First-principles data

ZrHf2S4Se2 (P3m1); DFT-LDA; V/N 21.7 A^3/atom
Ca2GeSiN4 (I-4); r2SCAN meta-GGA; V/N 12.5 A^3/atom
Al5Mo3 (Cmmm); r2SCAN meta-GGA; V/N 15.0 A^3/atom
rutile hafnium dioxide (P4_2/mnm), at 2.5 GPa; r2SCAN meta-GGA; V/N 12.4 A^3/atom [measured: HfO2 (P21/c) at ambient pressure: volume = 11.53 Å³/atom (diffraction)]
Sn2In3AlS2 (C2); MACE-MPA-0 (machine-learned potential); V/N 29.8 A^3/atom
RuBaTe (P-6m2); DFT-LDA; V/N 27.3 A^3/atom
BiSnCu (F-43m), at 3 GPa; HISS; V/N 23.3 A^3/atom
MnAl3 (Pm-3m), at 12 GPa; r2SCAN meta-GGA; V/N 13.0 A^3/atom
Zn4HgS3Te2 (Imm2); AM05; V/N 23.9 A^3/atom
WTaSiC3 (P3m1); HSE06 hybrid DFT; V/N 12.3 A^3/atom
Sn3Co6TiZr2 (Immm); PET-OMat-S (machine-learned potential); V/N 15.1 A^3/atom
TiZrGe2 (P2/m); r²SCAN+SOC; V/N 17.6 A^3/atom